[GGA-PBEsol] YScO3 (P3m1), with the lattice vectors of LaScO3: computed band-gap energy = 3.33 eV [experiment: YScO3 (amorphous): band gap 6.0 eV (film)]
[GGA-PBE] TiP2S6 (Fdd2): unit cell dimension a = 8.221 angstrom, b lattice parameter = 11.48 angstrom, unit cell dimension c = 21.33 angstrom, ρ = 1.993 g/cm3, average nearest-neighbor distance ⟨dNN⟩ = 2.085 angstrom [experiment: a = 7.44, b = 10.842, c = 21.535 Å (diffraction, on the paper's own axes)]
[GGA-PBEsol] SnGe2Si3N8 (Pm), at 5 GPa: minimum optical phonon frequency ω_min at the Γ point (imaginary modes negative) = 77.71 1/cm, orientationally averaged electronic relative permittivity εr,∞ = 5.014, n∞ (orientational average) = 2.239
[GGA-PBE] Ti2N (R-3m): ΔEf = -1.26 eV atom⁻¹ [experiment: Ti2N (P42/mnm): formation enthalpy -1.373 eV/atom (handbook value quoted as experimental)]
[rev-vdW-DF2] FeCo3 (Pmm2), (001)-plane biaxial strain: -1%: volume per atom = 10.6 Å³ per atom
[GGA-PBE] CoCu2 (C2/m): ΔEf = 0.15 eV atom⁻¹
[r2SCAN meta-GGA] TaRuCN (P4/mmm): volume per atom = 10.5 Å³ per atom
[r2SCAN meta-GGA] RuNi3CuAl5 (P4mm): ΔEf = -0.63 eV atom⁻¹
[GGA-PBEsol] LaRe3Si2 (P6/mmm): ΔEf = -0.26 eV atom⁻¹
[SevenNet-l3i5 (machine-learned potential)] BaSrZrPbO6 (F-43m): volume per atom = 15.6 Å³ per atom
[GGA-PBEsol] HfTi3Si4 (Pmmm): unit cell dimension a = 3.661 angstrom, b lattice parameter = 4.270 angstrom, unit cell dimension c = 7.608 angstrom, ρ = 6.065 g/cm3, average nearest-neighbor distance ⟨dNN⟩ = 2.620 angstrom, d_min(Hf–first shell) = 2.690 angstrom
[DFT-LDA] NiPt (R-3m): ΔEf = -0.03 eV atom⁻¹ [experiment: NiPt (P4/mmm): formation enthalpy -19 kJ/mol, or -0.096 eV/atom (298 K, calorimetry)]
[r2SCAN meta-GGA] Ge6O (P-31m), at 20 GPa (remark: doubtful: the k-mesh, or the interpolation on it, may be too coarse): electronic DOS in a window of about ±0.2 eV centered on the Fermi energy = 0.389 states/eV per atom
[GGA-PBE] L12 ScPd3: electronic DOS in a window of about ±0.2 eV centered on the Fermi energy = 0.641 states/eV per atom, mean Fermi velocity ⟨vF⟩ = 3.732 10⁵ m/s, arithmetic mean of the Voigt and Reuss shear moduli = 62.35 GPa, Hill-averaged Young's modulus = 163.9 GPa, elastic stiffness c11 = 200.1 GPa, elastic stiffness c12 = 120.4 GPa
[MACE-MPA-0 (machine-learned potential)] In2Al3AsSb4 (Imm2): arithmetic mean of the Voigt and Reuss shear moduli = 22.30 GPa, Hill-averaged Young's modulus = 58.09 GPa, ν (Hill average) = 0.303, calculated Vickers hardness (empirical relation) = 3.367 GPa, longitudinal acoustic velocity (polycrystalline average) = 4.095 km/s, S-wave velocity of the polycrystalline material = 2.179 km/s
[GGA-PBE] Ga4PAsSb2 (R3m): ΔEf = -0.22 eV atom⁻¹